TiNb$_{5}$CN$_{5}$ (P3m1, #156), at 8 GPa
functional: r²SCAN
volume: 10.4 Å³/atom

BaSnZr$_{2}$O$_{6}$ (P4/mmm, #123), at 4 GPa
functional: GGA-PBEsol
volume: 14.1 Å³/atom

Cu (Fm$\bar{3}$m, #225)
functional: GFN1-xTB (tight binding)
volume: 14.0 Å³/atom
lab value: volume = 11.83 Å³/atom (diffraction)

MgO (Fm-3m)
functional: PET-OMat-S (machine-learned potential)
volume: 9.6 Å³/atom
lab value: volume = 9.28 Å³/atom (77 K, diffraction)

Zr4Al2SbP (Pm)
functional: GGA-PBE
volume: 19.9 Å³/atom

BiInSTe2 (R3m)
functional: r²SCAN+D3(BJ)
volume: 29.7 Å³/atom

Pt$_{4}$GeSi (P$\bar{6}$m2, #187)
functional: PET-OMat-S (machine-learned potential)
volume: 15.6 Å³/atom

La$_{2}$SnN$_{2}$S$_{2}$ (P$\bar{6}$m2, #187)
functional: GGA-PBE
volume: 20.9 Å³/atom

In$_{2}$GaAlN$_{4}$ (Cm, #8)
functional: LAK
volume: 13.5 Å³/atom

Nb$_{2}$S$_{3}$Te (Imm2, #44)
functional: PBE+D3(BJ)
volume: 20.6 Å³/atom

MgZn$_{6}$O$_{7}$ (Imm2, #44), +3% biaxial strain in the (001) plane
functional: MACE-MPA-0 (machine-learned potential)
volume: 12.5 Å³/atom

AuAg$_{2}$Sb$_{3}$ (Amm2, #38)
functional: PET-OMat-S (machine-learned potential)
volume: 23.6 Å³/atom

YZn$_{5}$ (P6/mmm, #191)
functional: rSCAN
volume: 16.4 Å³/atom
lab value: volume = 17.00 Å³/atom (diffraction)

cubic SrZrO$_{3}$ (Pm$\bar{3}$m, #221), at 5 GPa
functional: r²SCAN+SOC
volume: 13.9 Å³/atom
lab value: SrZrO3 (Pnma) at ambient pressure: volume = 13.79 Å³/atom (diffraction)

Ni$_{8}$Ge$_{3}$Si (Pmm2, #25), -1.5% uniaxial strain along [010]
functional: r²SCAN
volume: 11.2 Å³/atom

Al$_{4}$GaN$_{5}$ (R$\bar{3}$m, #166)
functional: GGA-PBEsol
volume: 8.5 Å³/atom

YSc6InN8 (C2/m)
functional: PET-MAD-S 1.6 (machine-learned potential)
volume: 11.9 Å³/atom

HgZn$_{3}$S$_{2}$Se$_{2}$ (Cm, #8)
functional: Stillinger-Weber (force field)
volume: 22.6 Å³/atom

CuSbS2 (Pnma)
functional: RPBE
volume: 22.3 Å³/atom
lab value: volume = 20.70 Å³/atom (diffraction)

VCr$_{3}$O$_{6}$ (R3, #146)
functional: PBE+U
volume: 10.4 Å³/atom

ReO3-type WO$_{3}$, -1% biaxial strain in the (001) plane
functional: GGA-PBEsol
volume: 13.5 Å³/atom
lab value: unstrained WO3 (P21/c): volume = 13.24 Å³/atom (diffraction)

InS (I4/mcm, #140), +2.25% uniaxial strain along [110]
functional: GGA-PBEsol
volume: 24.4 Å³/atom
lab value: unstrained InS (Pnnm): volume = 23.29 Å³/atom (diffraction)

AsSbSe$_{3}$ (R3m, #160)
functional: LDA
volume: 23.6 Å³/atom

Mg$_{4}$TeSe$_{3}$ (R3m, #160), -3% biaxial strain in the (0001) plane
functional: RPBE
volume: 28.4 Å³/atom

KCdSb (P4/nmm, #129), -3% biaxial strain in the (001) plane
functional: r²SCAN
volume: 31.0 Å³/atom

LiSr$_{3}$IrO$_{6}$ (R$\bar{3}$c, #167)
functional: CHGNet 0.3.0 (machine-learned potential)
volume: 14.0 Å³/atom

HfVCl8 (P2)
functional: PET-OMat-S+D3(BJ) (machine-learned potential)
volume: 25.8 Å³/atom

Pd$_{3}$In$_{2}$ (R$\bar{3}$m, #166)
functional: GGA-PBE
volume: 17.9 Å³/atom

MnZn (Pm$\bar{3}$m, #221)
functional: rSCAN
remark: doubtful
volume: 14.3 Å³/atom
lab value: volume = 14.47 Å³/atom (diffraction)

MgZnO2 (Cm)
functional: PET-MAD-S 1.6 (machine-learned potential)
volume: 11.8 Å³/atom

Li$_{2}$TaVO$_{6}$ (R$\bar{3}$, #148)
functional: PET-OMAD-S (machine-learned potential)
volume: 9.8 Å³/atom

monoclinic BaBiO3 (C2/m), +3% biaxial strain in the (100) plane
functional: r²SCAN+D4
volume: 17.2 Å³/atom
lab value: unstrained BaBiO3 (C2/m): volume = 16.42 Å³/atom (diffraction)